According to GGA-PBEsol, C4H12Cl2CoN20 (space group P4nc) (at 16 gigapascals) (remark: without LO-TO splitting) has a highest zone-center phonon frequency of 3455 cm-1. At the PET-OMAD-S (machine-learned potential) level, Zn4Pb3SiAs8 (space group C2) (remark: without LO-TO splitting) shows a highest zone-center phonon frequency of 365 cm-1. According to HSE, EuPtAl2 (space group R-3m) (remark: without LO-TO splitting) has a highest zone-center phonon frequency of 355 cm-1. At the PET-OMat-S+D3(BJ) (machine-learned potential) level, C2H12F6N2Si (space group C2/c) (remark: without LO-TO splitting) shows a highest zone-center phonon frequency of 3244 cm-1. According to GGA-PBEsol, MoRhNi2 (space group P4/mmm) (remark: without LO-TO splitting) has a highest zone-center phonon frequency of 237 cm-1. According to SevenNet-l3i5 (machine-learned potential), ScAu6Zn (space group P4/mmm) (remark: without LO-TO splitting) has a highest zone-center phonon frequency of 182 cm-1. According to r²SCAN, Ag2UF6 (space group P-62m) (remark: doubtful; without LO-TO splitting) has a highest zone-center phonon frequency of 462 cm-1. At the PET-OMat-S (machine-learned potential) level, MoAl2 (space group I4/mmm) (remark: without LO-TO splitting) shows a highest zone-center phonon frequency of 336 cm-1. At the r2SCAN+D3(BJ) level, C3H5N3O4 (space group Cc) (at 1.5 gigapascals) (remark: without LO-TO splitting) shows a highest zone-center phonon frequency of 3348 cm-1. In the lab, C3H5N3O4 (Cc) at ambient pressure shows a highest zone-centre phonon of 3142 cm⁻¹ (infrared). According to rVV10, C6H4N2Se (space group P21/c) (at 3 gigapascals) (remark: without LO-TO splitting) has a highest zone-center phonon frequency of 3148 cm-1. According to MACE-MPA-0 (machine-learned potential), Ba3TaTi2O9 (space group P-3m1) (remark: without LO-TO splitting) has a highest zone-center phonon frequency of 652 cm-1. According to MACE-MPA-0 (machine-learned potential), TiTaO4 (space group P2/c) (remark: without LO-TO splitting) has a highest zone-center phonon frequency of 610 cm-1. According to r²SCAN, an isolated sheet of ZnCl2 (remark: without LO-TO splitting) has a highest zone-center phonon frequency of 279 cm-1. At the PET-OMAD-S (machine-learned potential) level, Zn8S5Se2Te (space group P3m1) (remark: without LO-TO splitting) shows a highest zone-center phonon frequency of 332 cm-1. According to HISS, Ni2AuZn (space group P4/mmm) (remark: doubtful: the cell isn't fully relaxed; without LO-TO splitting) has a highest zone-center phonon frequency of 207 cm-1. According to Stillinger-Weber (force field), Hg2Zn3S5 (space group R3m) (remark: without LO-TO splitting) has a highest zone-center phonon frequency of 454 cm-1. According to PET-MAD-S 1.6 (machine-learned potential), Zn6STeSe4 (space group C2/m) (remark: without LO-TO splitting) has a highest zone-center phonon frequency of 225 cm-1. According to r²SCAN, PtCu5 (space group P2/m) (remark: without LO-TO splitting) has a highest zone-center phonon frequency of 261 cm-1. At the PET-OMat-S (machine-learned potential) level, Nb5Cu2 (space group I4/mmm) (remark: without LO-TO splitting) shows a highest zone-center phonon frequency of 222 cm-1. According to HSEsol, Nb7Mo (space group I4/mmm) (remark: without LO-TO splitting) has a highest zone-center phonon frequency of 237 cm-1. According to HSE, V3Ga3Al2 (space group Pmmm) (remark: without LO-TO splitting) has a highest zone-center phonon frequency of 352 cm-1. According to MACE-MPA-0+D3(BJ) (machine-learned potential), Rb4SnPb3Br12 (space group I4/m) (remark: without LO-TO splitting) has a highest zone-center phonon frequency of 171 cm-1. According to SevenNet-l3i5 (machine-learned potential), La6SiPb2 (space group Amm2) (remark: doubtful; without LO-TO splitting) has a highest zone-center phonon frequency of 244 cm-1. At the PET-MAD-S 1.6 (machine-learned potential) level, Pb3Hg2S4Te (space group R3m) (remark: without LO-TO splitting) shows a highest zone-center phonon frequency of 231 cm-1. According to r²SCAN, LuSF (space group R-3m) (remark: without LO-TO splitting) has a highest zone-center phonon frequency of 472 cm-1. According to GGA-PBEsol, TaNb2VN4 (space group Pmm2) (remark: without LO-TO splitting) has a highest zone-center phonon frequency of 660 cm-1. According to GGA-PBEsol, CaLaGaPb (space group Amm2) (remark: without LO-TO splitting) has a highest zone-center phonon frequency of 167 cm-1. According to PET-OMAD-S (machine-learned potential), ZrHg2Sb (space group I-4m2) (remark: without LO-TO splitting) has a highest zone-center phonon frequency of 138 cm-1. At the MACE-MPA-0 (machine-learned potential) level, Na2Ge2Se5 (space group P21/c) (remark: without LO-TO splitting) shows a highest zone-center phonon frequency of 295 cm-1. At the vdW-DF2 level, YAu3B2 (space group P6/mmm) (remark: without LO-TO splitting) shows a highest zone-center phonon frequency of 310 cm-1. According to PET-OMat-S (machine-learned potential), PtCo3Ag3Cu (space group P-4m2) (remark: without LO-TO splitting) has a highest zone-center phonon frequency of 226 cm-1. According to SevenNet-0 (machine-learned potential), AgAu2In (space group Cmc21) (remark: doubtful: it relaxed to a cell whose proportions differ from the given one's by over 8%; without LO-TO splitting) has a highest zone-center phonon frequency of 150 cm-1.